Calculated properties

Lu4PdGe8 (space group Pmm2), at 5 GPa by PBEsol -> V/N 18.1 Å^3/atom
LiBaBi (space group P-62m), +1% uniaxial strain along [0001] by HSE06@PBE -> theoretical energy gap 1.08 eV
antimony (Sb) (space group Cmmm) by PBE (remark: doubtful: it includes the strain energy of another functional's geometry) -> ΔE relative to Pm3̄m -16.63 meV atom⁻¹
Pb₂CGe (space group P4̄m2) by PBEsol -> D(E) averaged from about 0.2 eV below to about 0.2 eV above E_F 0.347 states/eV per atom, average band velocity magnitude at E_F 4.252 10⁵ m/s
HfTiS₄ (space group P4̄m2), at 16 GPa by PBE -> V/N 17.1 Å^3/atom
CsRbBr2 (space group R-3m) by PET-MAD-S 1.6 (machine-learned potential) -> Voigt–Reuss–Hill shear modulus 6.41 GPa, E_Hill 16.21 GPa, elastic stiffness constant C11 19.35 GPa, elastic stiffness constant C12 5.50 GPa, elastic stiffness constant C13 9.16 GPa, elastic stiffness constant C33 16.89 GPa
yttrium tritelluride (YTe₃) (space group Cmcm) by LDA -> theoretical energy gap 0.00 eV
Sc₂SeTe₂ (space group P6̄m2), -1% biaxial strain in the (0001) plane by PBE -> strain perpendicular to the (0001) plane 0.187 %
GaAl2N3 (space group P-3m1), -1.2% biaxial strain in the (0001) plane by PBEsol -> theoretical energy gap 2.09 eV; vs measured: GaAl2N3 (alloy, P63mc): band gap = 4.87 eV (film, optical transmittance and reflectance)
low cristobalite (silica), at 3 GPa by PBE+D3(BJ)-ATM -> hole effective mass m_h* harmonically averaged over directions 2.025 m₀
CoP4 (space group Immm) by PBEsol -> D(E) averaged from about 0.2 eV below to about 0.2 eV above E_F 0.459 states/eV per atom
cobalt orthosilicate (Co₂SiO₄) (space group Fd3̄m), +1.5% biaxial strain in the (001) plane by PBE (remark: doubtful) -> strain perpendicular to the (001) plane -1.366 %
Cd₂SnCuO₄ (space group Pmm2) by PBEsol -> net magnetic moment μ 0.12 Bohr magnetons per atom
SnSiGe₂ (space group P3m1) by PBE -> V/N 25.9 Å^3/atom
Al₂PAs (space group Pmm2) by PW91 -> V/N 22.1 Å^3/atom
HfZrSe₄ (space group I4̄m2), +1.5% biaxial strain in the (001) plane by PBEsol -> E(ε) − E(0) 7.073 meV atom⁻¹, mean in-plane normal stress in the tension-positive convention 2.908 GPa